Compound, Symmetry, Case, experiment, Method, Remark, Result
ordered In0.25Al0.75Sb0.5As0.5, "R3m, no. 160", -, -, PET-OMAD-S (machine-learned potential), -, "elastic stiffness constant C44 23.66 GPa; Poisson's ratio from the Hill-averaged bulk and shear moduli 0.284; Vickers hardness predicted by an empirical model 4.195 GPa; speed of sound (longitudinal, polycrystalline) 4.529 km s⁻¹; v_t (polycrystal) 2.488 km s⁻¹; elastic Debye temperature θ_D 274.4 K"
ordered SrTe0.8Se0.2, "C2/m, no. 12", -, -, DFT-r2SCAN, doubtful, m_e* 0.37 mₑ
Mg3Pt2Au, P4/mmm, -1.5% biaxial strain in the (110) plane, -, DFT-HSE06, -, N(E) within ~0.2 eV of E_F 0.201 states/eV per atom; strain energy E_s 4.592 meV per atom; average in-plane stress (tensile positive) -3.064 GPa
PtNiSe4 (platinum nickel selenide), "C2/m, no. 12", in the unit cell of PtNiS4, -, r2SCAN+D3(BJ), without LO-TO splitting, top zone-centre optical mode 297 cm-1
ZrAsSe, "Immm, no. 71", -, -, MS-PBEl, -, heat of formation -1.15 eV/atom
ordered MoGe0.5Si1.5, "P4mm, no. 99", -, -, DFT-PBEsol, without LO-TO splitting, top zone-centre optical mode 427 cm-1
Li2SOH2, "Pmn21, no. 31", -, -, PBE0, -, atomic volume 11.1 A^3/atom
hcp Cd, "P63/mmc, no. 194", -, volume 21.59 Å³/atom (diffraction), DFT-PBEsol, -, atomic volume 20.9 A^3/atom